1. SnCdNa2O4 in P2/m, No. 10: DFT (r2SCAN) high-frequency dielectric constant ε_∞ (r2SCAN) 3.61
2. Ag2IrCl6 in R-3: vdW-DF3-opt2 formation enthalpy -0.6 eV atom⁻¹
3. KSiB5 in Pnma, No. 62: a learned potential, harmonic, on a structure that the potential relaxed and DFT didn't wavenumber of the lowest-lying q = 0 optical phonon computed with an ML potential (negative for an unstable mode) 117 1/cm, highest zone-centre mode wavenumber from an ML force field neglecting LO/TO splitting 1137 1/cm, lowest phonon frequency at cell-doubling wavevectors from a machine-learning potential (negative if imaginary) 91 1/cm, largest imaginary phonon frequency from a machine-learning potential (given as negative, 0 if none) 0 1/cm, maximum phonon frequency (machine-learning potential) 1137 1/cm, first moment of the normalised phonon DOS from a machine-learned potential 536 1/cm
4. MgSeS in Pmn2_1, No. 31: hybrid DFT (HSE06) theoretical minimum vertical gap between the valence and conduction bands 2.18 eV
5. BiCaRb in P4/nmm, No. 129: r²SCAN+rVV10 density 4.40 g cm⁻³, E_compound − E_competing phases -84 meV atom⁻¹, atomisation energy per atom 2.75 eV atom⁻¹
6. SrV2H6 in P6/mmm: DFT (r2SCAN) density 3.69 g cm⁻³, E_compound − E_competing phases 67 meV atom⁻¹, atomisation energy per atom 3.16 eV atom⁻¹, density of states at the Fermi energy 0.08 per eV per atom
7. CaSnS2 in I41/amd: vdW-DF3-opt2 formation enthalpy -1.4 eV atom⁻¹
8. HfNaCsF6 in F-43m, No. 216: r²SCAN+rVV10 (remark: without LO-TO splitting) highest phonon wavenumber at q = 0 (without LO–TO splitting) 589 1/cm
9. Mo2Si3 in I4/mmm, No. 139: r²SCAN+rVV10 density 6.78 g cm⁻³, E_compound − E_competing phases 198 meV atom⁻¹, atomisation energy per atom 5.57 eV atom⁻¹, density of states at the Fermi energy 0.67 per eV per atom
10. Sn2SrAs2 in R-3m, No. 166: rev-vdW-DF2 density 5.62 g cm⁻³, density of states at the Fermi energy 0.03 per eV per atom
11. Ge2OCl2 in C2/m: r²SCAN+rVV10 formation enthalpy -1.1 eV atom⁻¹
12. Ru2YB2 in Fddd, No. 70: DFT (r2SCAN) density 7.28 g cm⁻³, E_compound − E_competing phases -47 meV atom⁻¹, atomisation energy per atom 6.44 eV atom⁻¹, density of states at the Fermi energy 0.26 per eV per atom
13. V2OBr4 in C2/m, No. 12: r²SCAN+rVV10 cell volume per atom 23 Å³/atom
14. LaCaLiN2 in P3m1, No. 156: DFT (PBEsol) formation enthalpy -1.0 eV atom⁻¹
15. alpha-SnCsI3: optB86b-vdW theoretical minimum vertical gap between the valence and conduction bands 0.25 eV
16. Rb3I2 in R-3m, No. 166: DFT (r2SCAN) transparency bandwidth above the lowest plasmon energy 4.19 eV, spectral width of the hyperbolic region 0.94 eV, CIE 1976 a,b chroma 40, L* value 40, a* value 18, yellowness (b*) 36
17. BiNaRb2F6 in P2_1/c, No. 14: DFT (r2SCAN) high-frequency dielectric constant 2.25, min ω_opt(Γ) 36 1/cm, highest zone-centre phonon wavenumber with the longitudinal-optical (LO) correction 461 1/cm, mean wavenumber of the polar vibrational modes 87 1/cm
18. Li3MgPd2Ge2 in R3m: DFT (r2SCAN) minimum principal-axis plasma energy ħω_p,min 6.76 eV, integrated solar absorptance A_sol of an optically flat surface 25 %, localized surface plasmon resonance quality factor −ε_1/ε_2 at 633 nm 4.15, reflectance at 633 nm 86 %, luminous transmittance in daylight (10 nm film) 79 %, polarization contrast in reflectance at 633 nm 1 points
19. Li3GeS3 in R-3: r²SCAN+rVV10 cell volume per atom 18 Å³/atom
20. GaLaSiO in P4/nmm, No. 129: DFT (PBEsol) cell volume per atom 19 Å³/atom
21. ZnAs2 in I4_122, No. 98: hybrid DFT (HSE06) theoretical minimum vertical gap between the valence and conduction bands 1.49 eV [expt.: ZnAs2 (monoclinic, P21/c): band gap 1.05 eV (exciton optical spectroscopy)]
22. AgSr2PBr2 in R-3m, No. 166: an independent-particle absorption spectrum (r²SCAN+rVV10, shifted to HSE06's gap) birefringence (λ = 589 nm) 0.551, index of refraction n for 589 nm light 2.71, theoretical blueshift of the optical absorption onset from the electronic band gap 0.05 eV
23. ScCuO2 in Pnnm, No. 58, spin-restricted: DFT (r2SCAN) density 5.19 g cm⁻³, atomisation energy per atom 5.76 eV atom⁻¹
24. InBr in Cmcm: r²SCAN+rVV10, with polar phonons by Feynman's polaron large-polaron mass m_pol (electrons) 0.313 m_e, m_pol* (large hole polaron) 0.382 m_e
25. CaAuP in P63/mmc: DFT (r2SCAN) total magnetic moment per atom 0.0 μB/atom
26. Ga2Ca2O5 in Ima2, No. 46: r²SCAN, averaged at 300 K avg. m_h* 1.06 m_e
27. BePt2Li in P-6m2, No. 187: DFT (r2SCAN) formation enthalpy -0.6 eV atom⁻¹
28. Y2MgGe2 in P4/mbm: DFT (r2SCAN) formation enthalpy -0.9 eV atom⁻¹
29. ZnCd2K3Sb3 in Cmcm, No. 63: r²SCAN+rVV10 total magnetic moment per atom 0.0 μB/atom
30. KBi2 in Fd-3m: r²SCAN+rVV10 formation enthalpy -0.4 eV atom⁻¹
31. GaCuCl4 in P-42c, No. 112: the Bethe-Salpeter equation (on r²SCAN's bands) BSE-calculated electron–hole binding energy of the lowest-lying spin-singlet exciton 0.755 eV, energy of the first bright exciton relative to the lowest singlet exciton 0.000 meV, total oscillator strength density of the lowest-lying bright exciton 0.31 per nm³, E(S_1) − E(T_1) 101.4 meV
32. PtB in P-3m1, No. 164: DFT (r2SCAN) density 14.73 g cm⁻³, E_compound − E_competing phases 9 meV atom⁻¹, atomisation energy per atom 6.14 eV atom⁻¹, density of states at the Fermi energy 0.08 per eV per atom [expt.: PtB (P63/mmc): density 17.253 g/cm³ (X-ray)]